Within GW (G0W0 from PBE), wurtzite AlP (P6<sub>3</sub>mc, hexagonal) is found to have a theoretical band gap of 2.77 eV. In the lab, AlP (F-43m) shows a band gap of 2.45 eV (300 K).

InGaZnO<sub>4</sub> (R3m, rhombohedral) was studied in HSE03, where its theoretical band gap equals 2.56 eV. Experiment gives InGaZnO4 (R-3m) a band gap of 3.5 eV (single crystal).

Within PBE0+D3(BJ), Mg3Cd2O5 (Immm) (+2% biaxial strain in the (001) plane) (remark: doubtful: the step to a band edge, which was taken from another method's bands, may not hold here) is found to have a theoretical band gap of 3.54 eV.

CsHgSbSe<sub>3</sub> (Cmc2<sub>1</sub>, orthorhombic) ((100) plane strained biaxially by +2%) was studied in LDA, where its theoretical band gap equals 0.82 eV. In the lab, unstrained CsHgSbSe3 (Cmcm) shows a band gap of 1.6 eV (powder, diffuse reflectance).

Within HSE06, Pb<sub>2</sub>SnSe<sub>2</sub>Te (Immm, orthorhombic) is found to have a theoretical band gap of 0.17 eV.

PrBiTe<sub>2</sub>Cl<sub>2</sub> (P4mm, tetragonal) was studied in HSE06, where its theoretical band gap equals 1.83 eV.

wurtzite BeTe was studied in GLLB-SC, where its theoretical band gap equals 3.43 eV. In experiments on BeTe (F-43m), the band gap is 2.8 eV (indirect).

ordered Ba<sub>0.5</sub>Sr<sub>0.5</sub>HfO<sub>3</sub> (Pmm2, orthorhombic) was studied in PBE0+D3(BJ)-ATM, where its theoretical band gap equals 5.97 eV.

Within SCAN, CoAuCu<sub>2</sub>Sn<sub>4</sub> (P3m1, trigonal) is found to have a theoretical band gap of 0.00 eV.

Within r2SCAN, ordered RuGe<sub>0.5</sub>Si<sub>0.5</sub> (Pmn2<sub>1</sub>, orthorhombic) is found to have a theoretical band gap of 0.00 eV. Experimentally, RuGe0.5Si0.5 (alloy, P213) has a band gap of 0.2 eV (electrical transport).

Within HSE06, LaYGa2O6 (P4/mmm) is found to have a theoretical band gap of 4.42 eV.

defect chalcopyrite HgGa<sub>2</sub>S<sub>4</sub> was studied in PW91, where its theoretical band gap equals 1.69 eV. Experimentally, it has a band gap of 2.84 eV (single crystal, photoelectric measurements).